DFT results

indium gallium nitride (InGaN₂) (P-4m2, no. 115) by PBE0 -> calculated energy gap 2.02 eV [measured: In0.5Ga0.5N (alloy, wurtzite, P63mc): band gap = 1.75 eV (film, 295 K, optical absorption)]
K2YO6I (Fm-3m) by r2SCAN+rVV10 -> calculated energy gap 3.13 eV
Au4Ag2ZnCd (I4/mmm), +3% uniaxial strain along [110] by r2SCAN meta-GGA -> calculated energy gap 0.00 eV
stannite Cu2HgSiTe4 (I-42m), +3% biaxial strain in the (110) plane by HISS+SOC -> calculated energy gap 0.64 eV
strontium gold silicide (SrAu₂Si₂) (I4/mmm, no. 139) by HSE06 hybrid DFT -> calculated energy gap 0.00 eV
Hg₆S₃Se₂Te (P3m1, no. 156) by DFT (PBEsol) -> calculated energy gap 0.00 eV
Mg₂CoZn₂Hg intermetallic (C2/m, no. 12), at the lattice parameters of Mg₂CoZn₂Cu by r2SCAN meta-GGA -> calculated energy gap 0.00 eV
zinc blende cadmium telluride (F-43m, no. 216), applied [001]–[110] shear of +4.5% by MS-B86bl -> calculated energy gap 0.75 eV [measured: unstrained CdTe (F-43m): band gap = 1.5 eV (bulk)]
AgInSTe (Cc, no. 9) by r2SCAN+rVV10 -> calculated energy gap 0.63 eV
Sc2MgO4 (R3m) by DFT-LDA -> calculated energy gap 2.85 eV
hafnium zirconium titanium oxide (HfZr₂TiO₈) (P-42m, no. 111) by HSE06 hybrid DFT -> calculated energy gap 5.14 eV
Pb₅Si₂C (P3m1, no. 156) by HISS -> calculated energy gap 0.00 eV
Cs₂TiBr₄Cl₂ (I4/mmm, no. 139) by mTASK -> calculated energy gap 2.49 eV
LaCuGa₂ intermetallic (R-3m, no. 166), at the lattice parameters of LaAuGa₂ by HSE06 hybrid DFT -> calculated energy gap 0.00 eV
TeSe3O (P1) by HSE06 hybrid DFT -> calculated energy gap 2.11 eV
Sn₅S₂Se₂Te (R3m, no. 160), -2.4% biaxial strain parallel to (10-10) by BLYP (remark: doubtful: the cell's symmetry or starting geometry may have kept it from a lower structure) -> calculated energy gap 0.00 eV